First-principles data

When ordered Hf0.5Zr0.5O2 [Pc] is calculated with PBE, the volume is 11.9 Å³/atom. We ran LDA on ordered Mg0.125Cd0.5Zn0.375O [Pm] (-1.2% uniaxial strain along [001]) and found that its volume is 13.3 Å³/atom. When B1 scandium mononitride (+2.4% biaxial strain in the (001) plane, other dimensions held) is calculated with PBEsol, the density of states within about 0.2 eV of the Fermi level is 0.026 states/eV per atom, the energy relative to the unstrained cell is 19.07 meV/atom and the mean in-plane stress, positive in tension is 10.96 GPa. When zinc-blende InP [F-43m] is calculated with AM05, the Poisson's ratio (Hill average) is 0.282, the Vickers hardness (empirical estimate) is 4.939 GPa, the longitudinal speed of sound in a polycrystal is 4.772 km/s, the transverse speed of sound in a polycrystal is 2.631 km/s and the elastic Debye temperature is 296.1 K. As measured, InP (F-43m) has a Poisson's ratio of 0.37 (zincblende, single crystal, 300 K, stress and strain within (111) plane, derived from measured elastic constants, ultrasound velocity), a Vickers hardness of 435 kgf/mm², or 4.27 GPa (sphalerite, square pyramid, H50 load), a longitudinal speed of sound of 5.13 km/s, a transverse speed of sound of 3.103 km/s (zincblende, 300 K, one of two shear modes) and a Debye temperature of 321 K (zincblende, 300 K). We ran rVV10 on zinc-blende BP [F-43m] and found that its volume is 12.0 Å³/atom. In experiments on BP (F-43m), the volume is 11.77 Å³/atom (diffraction). We ran PBEsol on orthorhombic nickel germanide [Pnma] and found that its volume is 13.1 Å³/atom. When it is measured, the volume is 13.40 Å³/atom (diffraction). We ran PBE on chromium telluride (Cr5Te8) [P-3m1] (+2% biaxial strain in the (0001) plane) and found that its lattice constant a is 8.050 Å, its density is 6.272 g/cm³, its mean distance to the nearest neighbour is 2.753 Å and its shortest distance from Cr to its first shell of neighbours is 2.733 Å. When RuNbLaKO6 [F-43m] (-1.5% uniaxial strain along [111]) is calculated with PBEsol, the energy relative to the unstrained cell is 1.433 meV/atom and the uniaxial stress, positive in tension is -2.455 GPa. We ran PBE on GeSe2 [I-42d] (+3% uniaxial strain along [001]) and found that its volume is 29.3 Å³/atom. When BiPb2TaO6 [Pmm2] is calculated with PBE, the formation energy is -1.71 eV/atom. We ran vdW-DF2 on VHfSSe3 [P3m1] (+1% uniaxial strain along [1-100]) and found that its magnetic moment is 0.18 μB/atom. We ran r²SCAN+rVV10 on ordered InSbSe0.5Te2.5 [Cm] (remark: doubtful: it includes the strain energy of another functional's geometry) and found that its formation energy is -0.27 eV/atom. We ran PBEsol on tungstic oxide [P4/nmm] (-1% biaxial strain in the (001) plane) and found that its strain normal to the (001) plane is 0.908 %. When ordered Sn0.5Si0.5C [P3m1] (+3% uniaxial strain along [1-100]) is calculated with HSE06@PBE, the computed smallest direct gap is 2.825 eV. When In2NP [P-4m2] is calculated with LDA, the volume is 19.6 Å³/atom. We ran rev-vdW-DF2 on ordered Sn0.5Ge0.5S [P2_1/m] and found that its formation energy is -0.48 eV/atom.